First-principles data

Task: estimate the DFT-r2SCAN result for HfScCsO4 in P-1.
Answer: volume 17.9 Å³ per atom

Q: What does r²SCAN+U give for Fe2KF6 in P4/mmm?
A: The volume is 14.2 Å³ per atom.

Q: What does DFT-r2SCAN give for CoMnO4H2 in Pm?
A: The volume is 8.8 Å³ per atom.

Task: estimate the r²SCAN+rVV10 result for NaAgPdBr6 in R3.
Answer: volume 26.9 Å³ per atom

Task: estimate the HSEsol result for Al2CdLi2Te5 in P1.
Answer: volume 30.1 Å³ per atom

In experiments on YBaAgTe3 (Cmcm), the volume is 31.42 Å³/atom (diffraction).
Task: estimate the r²SCAN+rVV10 result for YBaAgTe3 in Cmcm.
Answer: volume 32.0 Å³ per atom

Experiment gives TlFe3S2O14H6 (R32) a volume of 10.48 Å³/atom (183 K, diffraction).
Q: What does DFT-r2SCAN give for TlFe3S2O14H6 in R-3m?
A: The volume is 10.6 Å³ per atom.

Task: estimate the DFT-r2SCAN result for WCr2N4 in Fd-3m.
Answer: volume 10.5 Å³ per atom

Task: estimate the DFT-r2SCAN result for BiSr3I3 in Pm-3m.
Answer: volume 43.5 Å³ per atom

Task: estimate the DFT-r2SCAN result for Mn2Ti3 in I4/mmm.
Answer: volume 14.3 Å³ per atom

Q: What does r²SCANh give for Be2ZnO3 in Cmc21?
A: The volume is 8.1 Å³ per atom.

Task: estimate the DFT-r2SCAN result for SrNbF6 in Fm-3m.
Answer: volume 21.3 Å³ per atom

In the lab, CoO (Fm-3m) shows a volume of 9.65 Å³/atom (diffraction).
Q: What does r²SCAN+U+rVV10 give for CoO in P42/mnm?
A: The volume is 12.4 Å³ per atom.

Q: What does DFT-PBE give for Cs2PbSe2 in C2/m?
A: The volume is 42.0 Å³ per atom.

Q: What does DFT-r2SCAN give for Y2Co3Ni in R-3m?
A: The volume is 15.5 Å³ per atom.

Task: estimate the DFT-r2SCAN result for Tc2P3 in C2/m.
Answer: volume 14.3 Å³ per atom

Task: estimate the DFT-r2SCAN result for VEuO4 in I41/a.
Answer: volume 12.3 Å³ per atom

Task: estimate the r²SCAN+rVV10 result for Ge2SiO6 in P2/m.
Answer: volume 9.7 Å³ per atom

Task: estimate the r²SCAN+U result for V7K3O16 in Cm.
Answer: volume 18.7 Å³ per atom

Q: What does DFT-r2SCAN give for Mn3NiZn2O8 in C2/m?
A: The volume is 10.4 Å³ per atom.

Q: What does r²SCAN+U give for ThCoF6 in R-3?
A: The volume is 16.0 Å³ per atom.

Q: What does DFT-HSE06 give for hexagonal ScMnO3?
A: The volume is 10.9 Å³ per atom.

Task: estimate the optB86b-vdW result for SnRbAs in P63mc.
Answer: volume 33.5 Å³ per atom

Task: estimate the r²SCAN+U result for TaFeO4 in P2/c.
Answer: volume 10.9 Å³ per atom

Task: estimate the DFT-r2SCAN result for CrMo2B2H in P4/mbm.
Answer: volume 9.2 Å³ per atom

Q: What does r²SCAN+U give for Ni2AsO4F in I41/amd?
A: The volume is 11.9 Å³ per atom.

Q: What does r²SCAN+rVV10 give for Cs5SeI3 in P4/mmm?
A: The volume is 48.2 Å³ per atom.

Task: estimate the DFT-r2SCAN result for Zr2MgH6 in P-3m1.
Answer: volume 9.0 Å³ per atom

Q: What does DFT-PBE give for Al4Lu3Eu in I4/mmm?
A: The volume is 22.7 Å³ per atom.

Task: estimate the DFT-r2SCAN result for TcOsLaO6 in P312.
Answer: volume 13.7 Å³ per atom

Q: What does DFT-r2SCAN give for RhSr2H5 in P4/nmm?
A: The volume is 13.8 Å³ per atom.

Task: estimate the r²SCAN+rVV10 result for rhombohedral CsGeCl3 in R3m.
Answer: volume 30.8 Å³ per atom